[PBE+D3] Mg4GeSiO8 in P3m1, neutral Si-on-Mg antisite (site 1 of 2), 28-atom cell, from the pure elements (remark: doubtful: it includes the strain energy of another functional's geometry): E_form = 5.07 eV
[DFT (LDA)] TiMoC2(11-20) in No. 166, 7.6 Å film: electronic density of states near the Fermi level (within about 0.2 eV) = 0.605 states/eV per atom
[DFT-PBE] PtPdSi(110) in No. 216, 4.1 Å film: work function = 5.12 eV
[DFT (LDA)] SnSiGe2 in No. 160: electronic density of states near the Fermi level (within about 0.4 eV) = 0.069 states/eV per atom
[DFT-PBEsol] silicon pyrophosphate in No. 14: lattice constant a = 4.318 Å, b = 7.168 Å, unit cell dimension c = 6.307 Å, mass per unit volume = 3.539 g/cm^3, average nearest-neighbor distance = 1.548 Å, conventional unit cell angle β = 103.8 deg [measured: density = 3.046 g/cm³ (AIII, monoclinic, single crystal, X-ray density, X-ray diffraction)]
[DFT-r2SCAN] CdZnSSe in No. 156, point defect Se_S^×, 36-atom cell, from the pure elements (remark: doubtful: it includes the strain energy of another functional's geometry): E_form = 0.01 eV
[DFT (LDA)] C in R-3m, sheet, 2 layers: work function = 4.61 eV [measured: C (graphene monolayer, P63/mmc): work function = 4.47 eV (monolayer, UPS)]
[PBE+D3(BJ)] MoReSe4 in No. 51, 2D form, 2 layers: cleavage energy = 0.62 J/m^2